Computed values

At the HSE06+D3(BJ) level, a substitutional tantalum impurity at the nickel site (TaNi) in O1-NiO2 (1/9 substitution) (remark: doubtful: the run may have ended in a false, metastable or unconverged electronic or spin state) shows a calculated largest spacing between adjacent energy levels near the Fermi level of 2.311 eV.
According to DD-r2SCANH, SnClI (space group Pnma) has a calculated largest spacing between adjacent energy levels near the Fermi level of 3.512 eV and a calculated ε(lowest unoccupied) − ε(highest occupied) of 3.512 eV.
At the DD-RSH-CAM level, CoTeBr (space group C2/m) shows a calculated largest spacing between adjacent energy levels near the Fermi level of 1.489 eV and a calculated ε(lowest unoccupied) − ε(highest occupied) of 1.489 eV.
According to HSE06, a neutral vacancy on the barium sublattice (VBa) in BaSiF6 (space group Fm-3m) (supercell size: 32 atoms) has a calculated largest spacing between adjacent energy levels near the Fermi level of 7.383 eV, a calculated ε(lowest unoccupied) − ε(highest occupied) of 1.094 eV, a total magnetic moment per cell of 2 μ_B and a max. atomic spin moment ms of 0.204 μ_B.
According to DD-r2SCANH, a substitutional rhodium impurity at the aluminum site (RhAl) (site 2 of 2) in calcium aluminum oxide (CaAl2O4) (space group P2_1/m) (1/8 substitution) has a calculated largest spacing between adjacent energy levels near the Fermi level of 6.770 eV and a calculated ε(lowest unoccupied) − ε(highest occupied) of 6.770 eV.
At the HSE06 level, a substitutional chlorine impurity at the oxygen site (ClO) in strontium lutetium oxide (SrLu2O4) (space group I4_1/amd) (1/16 substitution) shows a calculated largest spacing between adjacent energy levels near the Fermi level of 4.694 eV and a calculated ε(lowest unoccupied) − ε(highest occupied) of 0.000 eV.
According to HSE06, a substitutional lead impurity at the mercury site (PbHg) in stannite Cu2HgGeS4 (space group I-42m) (1/4 substitution) has a calculated largest spacing between adjacent energy levels near the Fermi level of 0.675 eV and a calculated ε(lowest unoccupied) − ε(highest occupied) of 0.675 eV. Experiment gives undoped Cu2HgGeS4 (high-temperature orthorhombic, Pmn21) a band gap of 1.6 eV.
At the N12 level, P substituting for Cu in delafossite CuGaO2 (space group R-3m) (25% P) shows a calculated largest spacing between adjacent energy levels near the Fermi level of 0.880 eV and a calculated ε(lowest unoccupied) − ε(highest occupied) of 0.000 eV. In experiments on undoped CuGaO2 (R-3m), the band gap is 2.55 eV (powder, optical absorption).
At the HSE06 level, a neutral vacancy on the oxygen sublattice (VO) in quadruple perovskite CaCu3Mn4O12 (supercell size: 40 atoms) (remark: doubtful) shows a calculated largest spacing between adjacent energy levels near the Fermi level of 0.842 eV, a calculated ε(lowest unoccupied) − ε(highest occupied) of 0.000 eV, a total magnetic moment per cell of 20 μ_B and a max. atomic spin moment ms of 3.442 μ_B.
According to evGW0@r2SCAN, calcium tungsten oxide (CaWO4) (space group C2/c) has a calculated largest spacing between adjacent energy levels near the Fermi level of 6.618 eV and a calculated ε(lowest unoccupied) − ε(highest occupied) of 6.618 eV.
According to r2SCANh, a substitutional phosphorus impurity at the tellurium site (PTe) (site 2 of 2) in ordered BaSe0.25Te0.75 (space group Pmmm) (1/12 substitution) (remark: doubtful) has a calculated largest spacing between adjacent energy levels near the Fermi level of 1.187 eV.
At the HSE06 level, a neutral vacancy on the bromine sublattice (VBr) in CsO4Br (space group I4_1/amd) (supercell size: 24 atoms) shows a calculated largest spacing between adjacent energy levels near the Fermi level of 1.967 eV and a calculated ε(lowest unoccupied) − ε(highest occupied) of 1.624 eV.
At the evGW0@r2SCAN level, KHS (space group Pmc2_1) shows a calculated largest spacing between adjacent energy levels near the Fermi level of 6.116 eV and a calculated ε(lowest unoccupied) − ε(highest occupied) of 6.116 eV.
According to HSE06, Ti substituting for Cu in stannite Cu2ZnGeSe4 (space group I-42m) (1 in 8) (remark: doubtful: the moment doesn't fit the electron count, so bands are partly filled on this k-mesh) has a calculated largest spacing between adjacent energy levels near the Fermi level of 0.304 eV, a calculated ε(lowest unoccupied) − ε(highest occupied) of 0.000 eV, a total magnetic moment per cell of 2.25 μ_B and a max. atomic spin moment ms of 1.448 μ_B. When undoped Cu2ZnGeSe4 (phase not stated) is measured, the band gap is 1.6 eV (direct).
According to BEEF-vdW, neutral interstitial phosphorus (P_{i}) in indium gallium aluminum phosphide (InGa3Al2P6) (space group C2) (supercell size: 36 atoms) has a calculated largest spacing between adjacent energy levels near the Fermi level of 0.597 eV and a calculated ε(lowest unoccupied) − ε(highest occupied) of 0.128 eV.
At the N12-SX level, a neutral O vacancy (site 2 of 7) in MgCdZn5O7 (space group R3m) (42-atom cell) shows a calculated largest spacing between adjacent energy levels near the Fermi level of 1.515 eV and a calculated ε(lowest unoccupied) − ε(highest occupied) of 1.515 eV.